HgZnO2 (space group P3m1) / SevenNet-0 (machine-learned potential) / formation enthalpy -0.79 eV atom⁻¹
C (space group Fd-3m), uniaxially strained by -1% along [110] / GW (G0W0 from PBE) / calculated smallest valence-to-conduction band gap at the same k-point 7.160 eV; vs expt.: unstrained C (diamond, Fd-3m): smallest direct gap = 7.4 eV (single crystal, 300 K, type IIa, optical)
AuCuIn2O4 (space group C2/m) / GGA-PBEsol / volume per atom 14.2 Å^3/atom
HfTi2C3 (space group I4/mmm) / GGA-PBEsol / near-Fermi-level density of states (DOS, window half-width ≈ 0.2 eV) 0.145 states/eV per atom
WCu (space group P4/nmm) / r²SCAN / lowest optical phonon frequency at Γ (imaginary shown as negative) 81.48 1/cm
half-Heusler ScNiBi / WC / calculated band gap 0.18 eV
BeAl (space group P-6m2), P = 4 GPa / DFT-LDA / near-Fermi-level density of states (DOS, window half-width ≈ 0.2 eV) 0.389 states/eV per atom / average band velocity magnitude at EF 11.29 10⁵ m/s
Pb3ZrTi2O9 (space group P4mm) / r²SCAN (remark: doubtful: it includes the strain energy of another functional's geometry) / formation enthalpy -2.64 eV atom⁻¹
FeAl (space group Pm-3m) / GGA-PBEsol / magnetization M 0.36 μ_B/atom
YBiTe3 (space group R3m), (0001) plane strained biaxially by +1.6% / PBE+D3(BJ) / volume per atom 33.8 Å^3/atom
WMnO4 (space group Cmmm) / SevenNet-l3i5 (machine-learned potential) (remark: without LO-TO splitting) / highest optical phonon frequency at Γ 723 1/cm; vs expt.: WMnO4 (wolframite, P2/c): highest zone-centre phonon = 885 cm⁻¹ (highest Raman-active mode (Ag); infrared modes not listed, Raman spectroscopy)
Pb2TiSnO6 (space group I4mm) / SevenNet-l3i5 (machine-learned potential) / formation enthalpy -1.83 eV atom⁻¹
InHg3O2 (space group Pmma) / MACE-MPA-0 (machine-learned potential) / highest phonon frequency at q = 0 for the cell used in the calculation 581.5 1/cm
BiNbO4 (space group Cmmm), P = 4 GPa / GGA-PBEsol / volume per atom 13.6 Å^3/atom; vs expt.: BiNbO4 (P-1) at ambient pressure: volume = 13.55 Å³/atom (diffraction)
ZrTaWC3 (space group P-3m1), -2.4% axial strain along [1-100] at fixed cross-section / GGA-PBE / near-Fermi-level density of states (DOS, window half-width ≈ 0.4 eV) 0.313 states/eV per atom
SnSe2 (space group P-3m1), cell parameters taken from PtSe2 / PBE+rVV10L / near-Fermi-level density of states (DOS, window half-width ≈ 0.2 eV) 0.324 states/eV per atom